r2SCAN meta-GGA run on Sr2Pd4As3 (I-4m2), at 4 GPa finished: cell length a = 4.276 Å, lattice parameter c = 19.74 Å, ρ_calc = 7.596 g/cm^3, average nearest-neighbor distance = 2.623 Å, distance from arsenic to the closest atom in its first coordination shell = 2.386 Å, longest As bond length in the first coordination shell = 2.876 Å
LDA (VWN) run on Mg4Ni3In (P4/mmm), in the Mg4Pd3In lattice finished: calculated VBM–CBM gap = 0.00 eV
r2SCAN meta-GGA run on alpha-PbO2-type germanium(IV) oxide, (010) in-plane biaxial strain of -1% finished: volume = 9.1 A^3/atom [observed: unstrained GeO2 (P42/mnm): volume 9.22 Å³/atom (diffraction)]
CHGNet 0.3.0 (machine-learned potential) run on Co5CuAl4 (P4/mmm) finished: volume = 11.6 A^3/atom
DFT (PBEsol) run on Nd2Rh2Al (Immm), at 5 gigapascals finished: near-Fermi-level density of states (DOS, window half-width ≈ 0.2 eV) = 2.723 states/eV per atom, electron spin polarization in an energy window around EF = 76.12 %, largest local magnetic moment (spin contribution) = 3.017 μ_B
r2SCAN meta-GGA run on Mg2Zn4SSe5 (Cm) finished: calculated VBM–CBM gap = 2.32 eV
r2SCAN meta-GGA run on In4Ga2N3As3 (P3m1), +1.5% biaxial strain in the (0001) plane finished: volume = 20.3 A^3/atom
HSE06 hybrid DFT run on Ni12AlP3 (P4/mmm) finished: volume = 10.4 A^3/atom